Simulation summary

Compound; Space group; System; Functional; Remark; Result; experimental value
Al2Br2SSe; Pm, #6; -; TPSS; doubtful; harmonic mean of the directional hole effective masses 1.061 m_0; -
EuKO2; R-3m, #166; -; PBEsol+SOC; -; "DOS within ~0.4 eV of EF 0.989 states/eV per atom; maximum local spin moment 5.996 μB; largest orbital moment magnitude on any atom 1.116 μB"; -
Co4NNi4; I4/mmm, #139; 1 + 1 superlattice; r²SCAN; doubtful: it includes the strain energy of another functional's geometry; ΔEf 0.06 eV per atom; -
Ag2AlO4Sc; P2/m, #10; 3 + 3 superlattice; r²SCAN; -; electron band mass 0.54 m_0; -
FeNb2PtTa2; Cmmm, #65; 2 + 2 superlattice; HSE06; -; volume per atom 16.5 Å3/atom; -
Al2NbO8V; Pmma, #51; 2 + 2 superlattice; PET-MAD-S 1.6 (machine-learned potential); -; volume per atom 11.5 Å3/atom; -
Ag2Ba2In; Immm, #71; -; PET-MAD-S 1.6 (machine-learned potential); -; "G_Hill 12.27 GPa; isotropic Young's modulus in the Voigt–Reuss–Hill (VRH) scheme 32.48 GPa; VRH Poisson's ratio 0.323; polycrystalline longitudinal elastic wave velocity vl 2.718 km s⁻¹; speed of sound (shear waves, polycrystal) 1.389 km s⁻¹; θD from elastic constants 146.5 K"; -
Co2Ir3Pt; P3m1, #156; -; GGA-PBEsol; -; volume per atom 13.3 Å3/atom; -
Hf6PdPt; Pm-3, #200; -; r²SCAN; -; "ρ 14.53 g cm⁻³; mean distance to the closest neighbouring atom 2.760 Å; a 5.393 Å; mean Hf–neighbor distance (14 nearest neighbors) 3.134 Å"; -
Al3Si3Ta4; P2/m, #10; 1 + 1 superlattice; r²SCAN; -; "ρ 9.500 g cm⁻³; mean distance to the closest neighbouring atom 2.645 Å; a 6.209 Å; unit cell dimension b 3.684 Å; length of lattice vector c 6.794 Å; β angle of the conventional unit cell 90.15 deg"; -
Sn2Zn2TeSSe2; P3m1; 2 + 2 superlattice; r²SCAN+rVV10; -; volume per atom 27.7 Å3/atom; -
Ag4PtAu; P-3m1; 1 + 1 superlattice; r²SCAN; -; ΔEf -0.04 eV per atom; -
RhSbTa6; P-4m2, #115; 2 + 2 superlattice; MS-B86bl; doubtful: it includes the strain energy of another functional's geometry; ΔEf -0.22 eV per atom; -
Al2PtRh2Ti2; R3m, #160; 1 + 1 superlattice; r²SCAN; -; electron band mass 1.35 m_0; -
AlAs; P42/mnm, #136; -; HSE06+BSE; -; median optical transition energy E_med 4.251 eV; -
cubic AsB; F-43m, #216; -; r²SCAN; -; volume per atom 13.7 Å3/atom; volume 13.63 Å³/atom (diffraction)
As2Hg4Sr; R-3m, #166; -; GGA-PBEsol; -; volume per atom 24.4 Å3/atom; -
anatase TiO2; I41/amd; -; HSE06; -; "a 3.762 Å; length of lattice vector c 9.601 Å; ρ 3.903 g cm⁻³; mean distance to the closest neighbouring atom 1.928 Å; mean Ti–neighbor distance (6 nearest neighbors) 1.945 Å"; a = 3.776, c = 9.486 Å (anatase), density 3.9 g/cm³ (anatase)
Mg2S4SeTeZn4; Cm, #8; -; GGA-PBEsol; -; theoretical band gap 0.96 eV; -
Si2Ta; Pnma, #62; -; LAK; -; DOS within ~0.4 eV of EF 0.343 states/eV per atom; -
Pb2SSe2Sn2Te; Cm, #8; 1 + 1 superlattice; r²SCAN+rVV10; -; ΔEf -0.51 eV per atom; -
FeGe2Pr; Cmcm, #63; -; GGA-PBEsol; -; "ρ 7.948 g cm⁻³; mean distance to the closest neighbouring atom 2.538 Å; a 4.067 Å; unit cell dimension b 17.14 Å; length of lattice vector c 4.100 Å; mean Ge–neighbor distance (3 nearest neighbors) 2.390 Å"; -
AgO2P; Pm, #6; -; rev-vdW-DF2; -; ΔEf -1.16 eV per atom; -
FeNi4Pd; P-3m1, #164; 1 + 1 superlattice; r²SCAN; -; theoretical band gap 0.00 eV; -
PRbZn; P63/mmc, #194; -; GGA-PBEsol; -; "harmonic mean of the directional hole effective masses 0.178 m_0; G_Hill 27.54 GPa; isotropic Young's modulus in the Voigt–Reuss–Hill (VRH) scheme 67.09 GPa; elastic tensor component C11 111.5 GPa; elastic tensor component C12 31.43 GPa; elastic tensor component C13 10.40 GPa"; -
AgGaSSe; Pmm2, #25; 1 + 1 superlattice; AFQMC; -; energy of cohesion 3.414 eV per atom; -
AuCu2GaS2Se2; P-42m, #111; 2 + 2 superlattice; PBEsol+DMFT; -; theoretical band gap 0.00 eV; -
NaNbO3; P4mm, #99; -; r²SCAN; -; median optical transition energy E_med 6.077 eV; -
Si2TaTi; P21/m, #11; 4 + 4 superlattice; SCAN; -; theoretical band gap 0.00 eV; -
cubic Laves phase Al2La; Fd-3m, #227; -; LDA; -; ΔEf -0.51 eV per atom; formation enthalpy -36.1 kcal/mol (298 K)
CoNi3Se2S2; Cmm2; 1 + 1 superlattice; WC; -; net magnetization 0.18 μ_B/atom; -
BLiSe2; I-42d, #122; -; HSE06; -; theoretical band gap 2.85 eV; -